DFT results

## silicon-III, uniaxially strained by +1.2% along [111]
DFT (LDA) results
atomic volume: 18.0 Å³ per atom
experiment: unstrained Si (Ia-3): volume 18.26 Å³/atom (diffraction)

## Zn<sub>2</sub>GaPN<sub>4</sub> (space group I-4, No. 82)
r²SCAN+D4 results
atomic volume: 10.5 Å³ per atom